Simulation summary

| crystal | space group | case | experiment | method | calculated E_g [eV] |
|---|---|---|---|---|---|
| Heusler YCu2In | Fm-3m | - | - | DFT-r2SCAN | 0.0 |
| ZnO | F-43m | - | band gap 3.27 eV (zinc blende) | PW91 | 0.7 |
| ordered In0.5Ga0.5N | R3m | uniaxially strained by +1% along [0001] | In0.5Ga0.5N (alloy, wurtzite, P63mc): band gap 1.75 eV (film, 295 K, optical absorption) | DFT-HSE06 | 1.2 |
| zincblende ZnS | F-43m | - | band gap 3.6 eV (sphalerite) | PBE0@PBE | 4.2 |